{"formula": "1T-PtSe2", "xc": "optB88-vdW", "remark": "doubtful: it relaxed to a cell whose proportions differ from the given one's by over 8%", "E_f [eV per atom]": -0.36}
{"formula": "MgCr4S8", "sg": "R3m, no. 160", "case": "uniaxial [11-20] strain of +3%", "xc": "DFT-LDA", "spin polarization near the Fermi level [%]": 88.12, "highest spin moment of any atom [μ_B]": 3.068}
{"formula": "ordered AlP0.8Sb0.1As0.1", "sg": "Pm, no. 6", "case": "in the unit cell of Ga10P8SbAs", "xc": "GGA-PBE", "hole conductivity effective mass (directional harmonic mean) [m_e]": 0.317}
{"formula": "Na4MnTe2Cl2", "sg": "I4/mmm, no. 139", "xc": "GGA-PBE", "remark": "not the ground state", "magnetic moment per atom [μB/atom]": 0.55}
{"formula": "Fe2CoPd", "sg": "P4/mmm, no. 123", "xc": "MACE-MPA-0 (machine-learned potential)", "V/N [A^3/atom]": 12.9}
{"formula": "simple cubic Sn", "expt.": "Sn (I41/amd): volume = 27.06 Å³/atom (298 K, diffraction)", "xc": "LAK", "V/N [A^3/atom]": 31.7}
{"formula": "NiS", "sg": "Fm-3m, no. 225", "case": "(001) biaxial strain, ε = -1%", "xc": "r²SCAN", "electronic density of states at the Fermi level N(EF) [states/eV per atom]": 0.601, "avg. Fermi velocity vF [10⁵ m/s]": 7.296, "strain energy per atom [meV atom⁻¹]": 2.974, "mean biaxial stress (tension positive) [GPa]": -3.384}
{"formula": "cubic SrVO3", "sg": "Pm-3m, no. 221", "case": "external pressure of 12 GPa", "xc": "r²SCAN", "electronic density of states near the Fermi level (within about 0.2 eV) [states/eV per atom]": 0.289, "spin polarization near the Fermi level [%]": 73.60}